DFT results

According to r2SCAN, Ag2InS3 (space group Cc) has a mean Bader charge on silver atoms of 0.48 e, a mean Bader charge on indium atoms of 1.33 e and a mean Bader charge on sulfur atoms of -0.76 e. When Ca2MgSi2O7 (P-421m) is measured, the volume is 12.82 Å³/atom (348 K, diffraction). At the r2SCAN level, åkermanite (Ca2MgSi2O7) shows a volume of 12.7 Å³ per atom. At the r2SCAN+rVV10 level, SnSb2Te4 (space group R-3m) shows an electron occupation of the 5s subshell per tellurium atom of 1.8, a centre of gravity of the occupied Te 5s states with respect to the top of the valence band of -11.48 eV, an electron occupation of the 5p subshell per tellurium atom of 4.3 and a centre of gravity of the occupied Te 5p states with respect to the top of the valence band of -2.98 eV. According to r2SCAN+rVV10, Np2Cl8F (space group P-1) has a total magnetic moment per atom of 0.45 μ_B/atom.